Calculated properties

At the optB86b-vdW level, BiTe (#194) (remark: doubtful: it includes the strain energy of another functional's geometry) shows a formation energy per atom of -0.03 eV/atom. In experiments on BiTe (P-3m1), the formation enthalpy is -34 kJ/mol, or -0.1762 eV/atom (298 K, EMF of concentration cells).
At the GGA-PBEsol level, ordered Ta<sub>2</sub>V<sub>3</sub>Sn<sub>0.5</sub>Si<sub>0.5</sub> (#164) shows a formation energy per atom of -0.22 eV/atom.
At the SCAN level, Ti2NbHfSi4 (Pmmm) (remark: doubtful: it includes the strain energy of another functional's geometry) shows a formation energy per atom of -0.46 eV/atom.
At the HSE06 hybrid DFT level, SrTa<sub>2</sub>Nb<sub>2</sub>O<sub>11</sub> (#8) shows a formation energy per atom of -2.96 eV/atom.